DFT results

Q: What does r²SCAN give for NaHfI₅ [C2]?
A: The E_form is -1.16 eV per atom.

Task: estimate the PBE result for LiSc₂Al₃ [P6₃/mmc].
Answer: E_form -0.38 eV per atom

Q: What does r²SCAN give for Sr₂Si(CN₂)₄ [I-4]?
A: The E_form is -0.63 eV per atom.

Task: estimate the r²SCAN result for L21 ErCu₂In.
Answer: E_form -0.38 eV per atom

Q: What does r²SCAN give for NaPd₃O₆ [C2/m]?
A: The E_form is -0.69 eV per atom.

Task: estimate the r²SCAN result for NaMn₂AsS [Amm2].
Answer: E_form -0.85 eV per atom

Q: What does r²SCAN+U give for BaMnO2 [R-3m]?
A: The E_form is -2.19 eV per atom.

Task: estimate the HSE06 result for potassium hexafluoronickelate(IV) [Fm-3m].
Answer: E_form -2.35 eV per atom
As measured, it has a formation enthalpy of -1963 kJ/mol (at 298 K, by solution calorimetry).

Task: estimate the r²SCAN result for KSr2NbS5 [I4/mcm].
Answer: E_form -1.74 eV per atom

Task: estimate the PBE result for Li₂AlSi [F-43m].
Answer: E_form -0.07 eV per atom

Task: estimate the r²SCAN result for PdTl₄Pb₃ [I4/m].
Answer: E_form -0.05 eV per atom

Task: estimate the r²SCAN+D4 result for C₂NS₂Cl₃ [P-1].
Answer: E_form -0.03 eV per atom

Task: estimate the r²SCAN+rVV10 result for YRhTe [P6₃mc].
Answer: E_form -1.13 eV per atom

Q: What does r²SCAN give for SrLaNiO4 [P4/mmm]?
A: The E_form is -2.62 eV per atom.

Q: What does r²SCAN+D4 give for bismuth oxyfluoride [Cmcm]?
A: The E_form is -1.95 eV per atom.

Q: What does r²SCAN+rVV10 give for orthorhombic SiP2 [Pnma]?
A: The E_form is -0.15 eV per atom.